Calculated properties

cubic K$_{2}$TeCl$_{6}$, at a pressure of 2 GPa by LDA => hole effective mass m$_{h}$* harmonically averaged over directions 1.284 m₀
ScInN2 in P4/mmm, +0.75% uniaxial strain along [001] by optB88-vdW (remark: doubtful: the gap is so narrow that the bands may be inverted) => hole effective mass m$_{h}$* harmonically averaged over directions 0.534 m₀
trigonal Ga$_{3}$AlIn$_{2}$N$_{6}$ in #157 by GGA-PBEsol => hole effective mass m$_{h}$* harmonically averaged over directions 0.380 m₀
MgSO4 in Cmcm by LDA => hole effective mass m$_{h}$* harmonically averaged over directions 1.967 m₀
orthorhombic InAlPAs in #25 by PBEsol+D3(BJ) => hole effective mass m$_{h}$* harmonically averaged over directions 0.179 m₀
Cd2SeTe in Cm, +2% biaxial strain in the (001) plane by GGA-PBEsol => hole effective mass m$_{h}$* harmonically averaged over directions 0.136 m₀, total energy per atom referenced to zero strain 5.344 meV atom⁻¹, mean in-plane stress σ$_{∥}$ (positive = tensile) 1.479 GPa
rhombohedral LaYSc$_{2}$O$_{6}$ in #155 by GGA-PBE => hole effective mass m$_{h}$* harmonically averaged over directions 0.821 m₀
tetragonal In$_{3}$Al$_{2}$As$_{5}$ in #119 by AM05 => hole effective mass m$_{h}$* harmonically averaged over directions 0.082 m₀
hexagonal W$_{3}$MoS$_{8}$ in #187 by r²SCAN => hole effective mass m$_{h}$* harmonically averaged over directions 0.645 m₀
monoclinic Mo$_{4}$Se$_{3}$Te$_{5}$ in #6, under biaxial strain of -3% in the (001) plane, other dimensions fixed by GLLB-SC => hole effective mass m$_{h}$* harmonically averaged over directions 0.683 m₀
triclinic SnSiGeO$_{6}$ in #1, biaxial ε$_{∥}$ = -3%, (001) plane by GGA-PBE (remark: doubtful) => hole effective mass m$_{h}$* harmonically averaged over directions 4.901 m₀
rhombohedral GaInO$_{3}$ in #155 by GGA-PBEsol (remark: doubtful) => hole effective mass m$_{h}$* harmonically averaged over directions 2.448 m₀
Mg5ZnO6 in P31m, +1.5% shear strain between [11-20] and [0001] by GGA-PBEsol => hole effective mass m$_{h}$* harmonically averaged over directions 1.015 m₀
BaSrZr2O6 in P-6m2 by GGA-PBEsol (remark: doubtful) => hole effective mass m$_{h}$* harmonically averaged over directions 2.706 m₀
trigonal Mo$_{2}$S$_{2}$SeTe in #156, biaxial ε$_{∥}$ = +1%, (0001) plane by r²SCAN+rVV10 (remark: doubtful: the gap is so narrow that the bands may be inverted) => hole effective mass m$_{h}$* harmonically averaged over directions 0.895 m₀
α-quartz GeO$_{2}$ in #154 by LDA+U (remark: doubtful) => hole effective mass m$_{h}$* harmonically averaged over directions 4.591 m₀
rhombohedral InGaN$_{2}$ in #166 by rev-vdW-DF2 (remark: doubtful: the gap is so narrow that the bands may be inverted) => hole effective mass m$_{h}$* harmonically averaged over directions 0.604 m₀
4H-SiC by PBEsol+D3 => hole effective mass m$_{h}$* harmonically averaged over directions 0.623 m₀ [observed: hole mass = 1 m_e (4H, 300 K)]
rhombohedral YScO$_{3}$ in #161 by GGA-PBEsol (remark: doubtful) => hole effective mass m$_{h}$* harmonically averaged over directions 1.711 m₀
cubic NaLaHfTiO$_{6}$ in #216 by GGA-PBEsol (remark: doubtful) => hole effective mass m$_{h}$* harmonically averaged over directions 1.387 m₀
cubic CsPbBr$_{3}$ in #221, fixed CsPbI$_{3}$ cell by r²SCAN => hole effective mass m$_{h}$* harmonically averaged over directions 0.303 m₀ [observed: unstrained CsPbBr3 (Pnma): hole mass = 0.26 m_e (angle-resolved photoelectron spectroscopy)]
Ga6PAs5 in P3m1 by LDA => hole effective mass m$_{h}$* harmonically averaged over directions 0.101 m₀
tetragonal HfSnO$_{4}$ in #109, at a pressure of 15 GPa by revTPSS => hole effective mass m$_{h}$* harmonically averaged over directions 1.647 m₀
cubic SrCaSn$_{2}$O$_{6}$ in #225 by SCAN (remark: doubtful) => hole effective mass m$_{h}$* harmonically averaged over directions 1.024 m₀